Simulation summary

tetragonal Ag₅AuIn₂ (I4/mmm)
functional: HSE06
density of states within about 0.2 eV of the Fermi level: 0.256 states/eV per atom

monoclinic MnGe₂I₆ (C2/m), keeping the MgGe₂I₆ lattice
functional: mBJ
largest spin moment on one atom: 4.345 μB

MgV2O6 (C2/m), -0.8% biaxial strain in the (010) plane
functional: r2SCAN
volume: 13 Å³ per atom
experimental value: unstrained MgV2O6 (C2/m): volume = 11.28 Å³/atom (diffraction)

tetragonal MgNi₂In (P4/mmm)
functional: PBEsol
longitudinal speed of sound in a polycrystal: 4.882 km/s
transverse speed of sound in a polycrystal: 2.402 km/s
elastic Debye temperature: 331.4 K